First-principles data

- orthorhombic PtY2 (space group Pnma, #62): GGA-PBEsol atomic volume 24.2 Å3/atom
- tetragonal CsNa2O4V (space group I-42m, #121): GGA-PBEsol atomic volume 16.6 Å3/atom
- AlGa3S4Br4 (space group Cm): HSE06+D3 atomic volume 26.4 Å3/atom
- monoclinic NiY2Zn (space group P21/m, #11), +1.6% uniaxial strain along [001]: MACE-MPA-0 (machine-learned potential) atomic volume 21.8 Å3/atom
- MnNi2In3 (space group P4/mmm), at 3 GPa: HSE06 hybrid DFT atomic volume 16.2 Å3/atom
- Ta2IrAl3 (space group P63/mmc): MACE-MPA-0 (machine-learned potential) atomic volume 15.6 Å3/atom
- monoclinic CaN4Sr (space group C2, #5), at 8 GPa: GGA-PBEsol atomic volume 12.5 Å3/atom
- LaMg5Ga2 (space group Immm): GGA-PBEsol atomic volume 22.6 Å3/atom
- monoclinic S6Se2Sn3Ti (space group C2, #5), +1.6% biaxial strain in the (100) plane: r2SCAN meta-GGA atomic volume 24.2 Å3/atom
- tetragonal CrMoV2 (space group P4/mmm, #123): GGA-PBEsol atomic volume 13.0 Å3/atom
- tetragonal Ga2NbV2 (space group P4/mbm, #127), -0.8% uniaxial strain along [110]: SevenNet-0 (machine-learned potential) (remark: doubtful: it relaxed to a cell whose proportions differ from the given one's by over 8%) atomic volume 15.2 Å3/atom
- FeB-type BMn (space group Pnma, #62), -0.75% uniaxial strain along [010]: PET-OMat-S (machine-learned potential) atomic volume 8.4 Å3/atom; vs measured: unstrained BMn (Pnma): volume 8.59 Å³/atom (300 K, diffraction)
- orthorhombic LaOTe (space group Cmce, #64), +1.5% biaxial strain in the (001) plane: SevenNet-l3i5 (machine-learned potential) atomic volume 24.2 Å3/atom
- hexagonal CTi (space group P63/mmc, #194), at 6 GPa: BLYP atomic volume 10.8 Å3/atom; vs measured: CTi (Fm-3m) at ambient pressure: volume 10.13 Å³/atom (diffraction)
- K3CrO8 (space group I-42m): SevenNet-0+D3(BJ) (machine-learned potential) atomic volume 14.4 Å3/atom; vs measured: volume 14.14 Å³/atom (173 K, diffraction)
- orthorhombic Ga4InP3Sb2 (space group Imm2, #44): r2SCAN meta-GGA atomic volume 24.5 Å3/atom
- monoclinic O2Si (space group P21/c, #14): GGA-PBEsol (remark: doubtful: it relaxed to a cell whose proportions differ from the given one's by over 8%) atomic volume 11.9 Å3/atom; vs measured: O2Si (P3221): volume 12.54 Å³/atom (diffraction)
- tetragonal Cd3Pb2SeTe4 (space group I4mm, #107), at 6 GPa: r2SCAN meta-GGA atomic volume 27.1 Å3/atom
- orthorhombic Br3F3Ti2 (space group Amm2, #38): r2SCAN+D3(BJ) atomic volume 23.0 Å3/atom
- beta-WB (space group Cmcm), +0.8% uniaxial strain along [010]: HSE06 hybrid DFT atomic volume 10.3 Å3/atom; vs measured: unstrained WB (I41/amd): volume 10.27 Å³/atom (diffraction)
- Mg3Pt3Zn2 (space group Immm): SevenNet-0 (machine-learned potential) atomic volume 15.6 Å3/atom
- tetragonal Al2Ru (space group I4/mmm, #139), -1.5% biaxial strain in the (100) plane: SG4 atomic volume 13.4 Å3/atom
- orthorhombic MoTiV2 (space group Immm, #71): GGA-PBEsol atomic volume 14.3 Å3/atom
- cubic LaRuZn4 (space group F-43m, #216): rVV10 atomic volume 17.5 Å3/atom
- tetragonal Sb4Sc5Se (space group I4/m, #87): GGA-PBEsol atomic volume 23.5 Å3/atom
- tetragonal Cu3Mn2 (space group I4/mmm, #139): MACE-MPA-0 (machine-learned potential) (remark: not the ground state) atomic volume 13.1 Å3/atom
- monoclinic Ag2CoNi2Rh (space group Cm, #8): GGA-PBEsol atomic volume 13.1 Å3/atom
- Mg2Hg2SeTe3 (space group P3m1): GGA-PBEsol atomic volume 32.5 Å3/atom
- ZnPb3Se2Te2 (space group R3m): HSE06 hybrid DFT atomic volume 30.2 Å3/atom
- MgAg2Mn2O6 (space group R-3): r2SCAN meta-GGA atomic volume 11.4 Å3/atom
- chalcopyrite P2SiZn (space group I-42d, #122), +0.8% biaxial strain in the (001) plane: HSE06 hybrid DFT atomic volume 19.3 Å3/atom
- trigonal HfTe6Ti2 (space group P-31m, #162), P-31m order with 33% unlike pairs: rev-vdW-DF2 atomic volume 27.6 Å3/atom